HSE06 predicts that tin monoxide (space group Pca21) has a computed minimum vertical band gap of 2.787 eV. In experiments on SnO (P4/nmm), the smallest direct gap is 2.27 eV.
sX-LDA predicts that Mg2CdZnS4 (space group R3m) has a computed minimum vertical band gap of 2.025 eV.
HSE06 gives Au3Cs3P2 (space group R-3m) (+2.25% uniaxial strain along [11-20], other dimensions held) a computed minimum vertical band gap of 1.796 eV, an energy difference ΔE with respect to the unstrained lattice of 1.136 meV per atom and a uniaxial stress σ (positive in tension) of 0.469 GPa.
HSE06 predicts that GaNbO4 (space group C2/m) (+1.5% biaxial strain in the (001) plane) has a computed minimum vertical band gap of 5.304 eV.
PBEsol gives LaO8Ta2Y (space group P2) a computed minimum vertical band gap of 4.176 eV.
r2SCAN+D3(BJ) gives In2N4SiZn (space group I-42m) a computed minimum vertical band gap of 1.524 eV.
PBEsol predicts that Ge2HfO8Zr (space group I-4m2) has a computed minimum vertical band gap of 4.234 eV.
rev-vdW-DF2 predicts that 3R-WS2 (space group R3m) (+3.6% uniaxial strain along [11-20], other dimensions held) has a computed minimum vertical band gap of 1.618 eV. When unstrained WS2 (3R, R3m) is measured, the smallest direct gap is 2.06 eV (77 K, A exciton transition energy, exciton binding not added).
HSE06 gives W4Se5Te3 (space group P3m1) a computed minimum vertical band gap of 0.882 eV.
HSE06 predicts that SnSi5 (space group P3m1) (+1.5% biaxial strain in the (0001) plane) has a computed minimum vertical band gap of 0.958 eV, an energy difference ΔE with respect to the unstrained lattice of 5.797 meV per atom and a mean biaxial stress (tension positive) of 2.796 GPa.
HSE06 gives Ag2Ga2SSeTe2 (space group C2) (+1% biaxial strain in the (001) plane, other dimensions held) a computed minimum vertical band gap of 1.363 eV, an energy difference ΔE with respect to the unstrained lattice of 1.825 meV per atom and a mean biaxial stress (tension positive) of 1.060 GPa.
DD-r2SCANH predicts that Se4SnZr (space group I-4) has a computed minimum vertical band gap of 2.326 eV.
HSE06 gives CuGa3P2S2 (space group P-4m2) (on the lattice of CuIn3P2S2) a computed minimum vertical band gap of 0.915 eV.
HSE06+D3(BJ) gives ordered SnSe0.75S1.25 (space group Cm) a computed minimum vertical band gap of 1.927 eV and a hole effective mass (harmonic mean over directions) of 0.774 m₀. As measured, SnSe0.75S1.25 (alloy, P-3m1) has an optical gap of 1.71 eV (300 K, piezoreflectance).
DD-r2SCANH gives CNH6F (space group R3m) (+1% biaxial strain in the (0001) plane) a computed minimum vertical band gap of 11.78 eV.
v2-sregTM gives PbFCl-type zirconium oxysulfide a computed minimum vertical band gap of 0.982 eV.